DFT results

[PBE] cubic Al4PN3 (space group P-43m, cubic): bulk modulus = 149 GPa
[PBE+D3(BJ)] trigonal Cd2HgS2Se (space group P3m1, trigonal): bulk modulus = 53 GPa
[PET-OMat-S (machine-learned potential)] trigonal HfSiC2 (space group P3m1, trigonal): bulk modulus = 163 GPa
[SevenNet-0+D3(BJ) (machine-learned potential)] tetragonal YSi2NbO8 (space group I-4, tetragonal): bulk modulus = 186 GPa
[rev-vdW-DF2] trigonal PtAs2 (space group P-3m1, trigonal), started as C2/m: bulk modulus = 86 GPa [measured: PtAs2 (cubic pyrite, Pa-3): bulk modulus = 224 GPa (powder, synchrotron X-ray diffraction in diamond anvil cell)]
[PET-OMat-S (machine-learned potential)] cubic TiCoMoAl (space group F-43m, cubic): bulk modulus = 155 GPa
[PET-MAD-S 1.6 (machine-learned potential)] rhombohedral Sc4C3 (space group R-3m, rhombohedral): bulk modulus = 114 GPa [measured: Sc4C3 (I-43d): bulk modulus = 157 GPa]
[PET-OMAD-S (machine-learned potential)] orthorhombic BaHfPt2 (space group Amm2, orthorhombic): bulk modulus = 67 GPa
[PBEsol] SnSi2 (space group Imma), on the lattice of GeSi2: bulk modulus = 127 GPa
[r2SCAN] WP (space group P-6m2): bulk modulus = 254 GPa
[PBEsol] TaN (space group P63/mmc): bulk modulus = 357 GPa [measured: TaN (P-6m2): bulk modulus = 369 GPa (powder, synchrotron XRD in a diamond anvil cell to 41 GPa)]
[PET-MAD-S 1.6 (machine-learned potential)] rhombohedral ScZrH4 (space group R-3m, rhombohedral): bulk modulus = 89 GPa
[PET-OMat-S (machine-learned potential)] cubic NiCo3 (space group Pm-3m, cubic): bulk modulus = 178 GPa
[PET-OMat-S (machine-learned potential)] rhombohedral ordered AlP0.6As0.4 (space group R3m, rhombohedral): bulk modulus = 76 GPa
[r2SCAN+D3(BJ)] hexagonal MoHfS4 (space group P-6m2, hexagonal): bulk modulus = 51 GPa
[PBE] tetragonal Mg2AsH (space group P4/mmm, tetragonal): bulk modulus = 58 GPa